{"compound": "tetragonal KLaZr2O6", "space_group": "P4/mmm", "method": "PBE", "lowest optical phonon frequency at Γ (imaginary shown as negative) [cm⁻¹]": -86.31}
{"compound": "monoclinic Al6P2As3Sb", "space_group": "Cm", "system": "-0.8% uniaxial strain along [001]", "method": "PBE", "hole eff. mass (directional harmonic avg.) [m₀]": 0.297, "E_strain [meV atom⁻¹]": 0.615, "uniaxial stress (+ tensile, − compressive) [GPa]": -1.046}
{"compound": "hexagonal NbVN2", "space_group": "P-6", "system": "-1.5% biaxial strain in the (0001) plane", "method": "r2SCAN", "mean atomic volume [Å^3/atom]": 9.5}
{"compound": "orthorhombic GaAl5As6", "space_group": "Pmm2", "system": "+3% biaxial strain in the (001) plane", "method": "GLLB-SC", "hole eff. mass (directional harmonic avg.) [m₀]": 0.227}
{"compound": "tetragonal ordered Sc0.5Ga0.5N", "space_group": "P4/mmm", "method": "HSE06", "calculated electronic band gap [eV]": 0.65}
{"compound": "beta-Zn2V2O7", "space_group": "C2/m", "method": "LDA", "hole eff. mass (directional harmonic avg.) [m₀]": 1.806}
{"compound": "orthorhombic ZnMn5Ir2", "space_group": "Amm2", "method": "PBE", "remark": "doubtful", "mean atomic volume [Å^3/atom]": 12.8}
{"compound": "orthorhombic Au4CuIn2Sn", "space_group": "Pmm2", "system": "at 4 GPa", "method": "r2SCAN", "calculated electronic band gap [eV]": 0.00}
{"compound": "cubic Pt3Au", "space_group": "Pm-3m", "method": "AM05", "mean density of states in a window of roughly ±0.2 eV centred on EF [states/eV per atom]": 1.053, "⟨vF⟩ [10⁵ m/s]": 4.028, "GH [GPa]": 66.04, "aggregate Young's modulus Y (VRH) [GPa]": 182.3, "C11 [GPa]": 311.7, "C12 [GPa]": 224.7}
{"compound": "hexagonal Ni6As2P", "space_group": "P-6", "system": "+0.75% biaxial strain in the (0001) plane", "method": "LDA", "calculated electronic band gap [eV]": 0.00}
{"compound": "Al4PAs3", "space_group": "Cc", "method": "GFN1-xTB (tight binding)", "GH [GPa]": 30.59, "aggregate Young's modulus Y (VRH) [GPa]": 79.86, "maximum zone-centre phonon frequency ω_max of the modelled cell [cm⁻¹]": 402.9, "energy measured from that of the Cm ordering with an unlike-pair fraction of 42% [meV atom⁻¹]": -0.097}
{"compound": "vanadium dioxide(R)", "method": "r2SCAN", "mean atomic volume [Å^3/atom]": 9.6, "measured": "volume = 9.77 Å³/atom (diffraction)"}
{"compound": "orthorhombic NaGeNO", "space_group": "Pca2_1", "system": "+1.5% shear strain between [001] and [010]", "method": "HSEsol", "calculated min. direct gap [eV]": 4.411}
{"compound": "rock-salt sodium bromide", "space_group": "Fm-3m", "method": "GW (G₀W₀@LDA)", "calculated electronic band gap [eV]": 6.65, "measured": "band gap = 7.7 eV (single crystal)"}
{"compound": "Sb2Ge2S5", "system": "atomically thin sheet", "method": "LDA", "valence band maximum below the vacuum level [eV]": 5.58}
{"compound": "alpha-tantalum hemicarbide", "system": "-2.4% biaxial strain in the (0001) plane", "method": "r2SCAN", "remark": "doubtful: it includes the strain energy of another functional's geometry", "E_strain [meV atom⁻¹]": 43.57}
{"compound": "tetragonal ordered Mg0.5Zn0.5O", "space_group": "P4/mmm", "system": "-4.5% uniaxial strain along [100]", "method": "PBE+D3", "mean atomic volume [Å^3/atom]": 9.6}
{"compound": "monoclinic ordered Sn0.5Ge0.5Se2", "space_group": "C2/m", "system": "P-3m1 order", "method": "PBE+D3(BJ)", "remark": "doubtful", "mean density of states in a window of roughly ±0.4 eV centred on EF [states/eV per atom]": 0.242}
{"compound": "tetragonal FeMn2Ni3", "space_group": "P4mm", "method": "MACE-MPA-0 (machine-learned potential)", "remark": "without LO-TO splitting", "ω_max(Γ) [cm⁻¹]": 228}
{"compound": "rhombohedral CoFe", "space_group": "R-3m", "method": "PBEsol", "mean atomic volume [Å^3/atom]": 10.7, "measured": "CoFe (Pm-3m): volume = 11.66 Å³/atom (diffraction)"}
{"compound": "tetragonal Cu2TlSe2", "space_group": "I4/mmm", "system": "-1.5% uniaxial strain along [100]", "method": "PET-OMat-S (machine-learned potential)", "E_strain [meV atom⁻¹]": 0.717, "uniaxial stress (+ tensile, − compressive) [GPa]": -0.721}
{"compound": "rhombohedral antimony telluride (Sb2Te3)", "space_group": "R-3m", "system": "-1.5% uniaxial strain along [11-20]", "method": "LDA", "mean atomic volume [Å^3/atom]": 31.2, "measured": "unstrained Sb2Te3 (R-3m): volume = 31.24 Å³/atom (diffraction)"}
{"compound": "SnPt2Te6", "system": "atomically thin sheet", "method": "HSE06", "calculated electronic band gap [eV]": 0.85}
{"compound": "hexagonal Ti4AlN3", "space_group": "P6_3/mmc", "system": "+2% biaxial strain in the (0001) plane, other dimensions held", "method": "PET-MAD-S 1.6 (machine-learned potential)", "lowest optical phonon frequency at Γ (imaginary shown as negative) [cm⁻¹]": 68.18}